Li2RhGa (space group #216) by DFT-r2SCAN => volume 13.1 Å³ per atom [lab value: volume = 13.72 Å³/atom (diffraction)]
Cd2SnSiP4 (space group #82) by a search for surface states (r²SCAN) (remark: may differ on a face or cut of like energy) => calculated semilocal surface band gap 1.10 eV
BaAg2SiS4 (space group I222), (001) surface by DFT-r2SCAN => surface energy 0.37 J/m²
MgTiN2 (space group #155) by DFT-r2SCAN => density 4.25 g/cm³, energy above competing phases -119 meV/atom, cohesive energy 5.56 eV/atom
Ti9O2N4 (space group #165), (10-12)-oriented surface by DFT-r2SCAN => work function 3.07 eV
Ag2GaAlTe4 (space group #82) by the study of doping limits (r²SCAN+rVV10, against HSE06's band edges) => n-type doping limit below the conduction-band bottom 0.78 eV, p-type doping limit above the valence-band top -0.23 eV
Hf7As4 (space group #12), C interstitial defect by DFT-r2SCAN => binding energy of one added C atom 0.43 eV, volume that one added C atom takes up 4.7 Å³, change of the cell's net moment with one C atom added -0.55 μB
Sc6AsSe5 (space group #12) by DFT-r2SCAN => energy of formation -1.80 eV per atom
Sr3(AsO4)2 (space group R-3m), (0001) surface by DFT-r2SCAN => ionization potential 4.89 eV
AgIn3Sb2Te2 (space group P-4m2) by derived from HSE06, and from the study of doping limits (r²SCAN, against HSE06's band edges) => span between the two doping limits 0.67 eV
white tin (tin), (001)-oriented surface by DFT-r2SCAN => surface energy 0.48 J/m² [lab value: Sn (I41/amd): mean surface energy = 0.685 J/m² (solid-vapour, at the melting point)]
WRu3 (space group #194), (0001)-oriented surface by PET-MAD, on structures that it relaxed and DFT didn't (remark: on (0001), next to Ru and W) => energy of H2's fragments side by side by a learned potential, which relaxed the structures -0.96 eV